Computed values

PET-OMAD-S (machine-learned potential) gives Ba2 Cl3 Hf2 P3 (P-6m2) an isotropic shear modulus μ (Hill approximation) of 5.02 GPa, an aggregate Young's modulus Y (VRH) of 14.32 GPa, an elastic stiffness constant C11 of 40.37 GPa, an elastic stiffness constant C12 of 33.04 GPa, an elastic stiffness constant C13 of 18.89 GPa and an elastic stiffness constant C33 of 69.66 GPa.
PW91 predicts that Ge1 Si6 Sn1 (R3m) has an isotropic shear modulus μ (Hill approximation) of 51.65 GPa, an aggregate Young's modulus Y (VRH) of 126.1 GPa, an elastic stiffness constant C11 of 150.5 GPa, an elastic stiffness constant C12 of 41.93 GPa and an elastic stiffness constant C13 of 34.20 GPa.
LDA gives rock-salt SnS (Fm-3m) an isotropic shear modulus μ (Hill approximation) of 37.34 GPa, an aggregate Young's modulus Y (VRH) of 93.75 GPa, an elastic stiffness constant C11 of 163.5 GPa, an elastic stiffness constant C12 of 14.03 GPa, an elastic stiffness constant C44 of 22.53 GPa and a Poisson's ratio (Hill) of 0.255. When SnS (Pnma) is measured, the shear modulus is 23.1 GPa (at room temperature, from the speeds of sound, on a sintered polycrystal), the Young's modulus is 39.6 GPa (ultrasonic pulse echo) and the Poisson's ratio is 0.251 (polycrystal, 97% dense, ultrasonic longitudinal and transverse speeds).
SevenNet-l3i5 (machine-learned potential) predicts that SnHfO4 (P-421m) has an isotropic shear modulus μ (Hill approximation) of 87.10 GPa, an aggregate Young's modulus Y (VRH) of 227.1 GPa, an elastic stiffness constant C11 of 238.5 GPa, an elastic stiffness constant C12 of 166.2 GPa, an elastic stiffness constant C13 of 143.3 GPa and an elastic stiffness constant C33 of 377.4 GPa.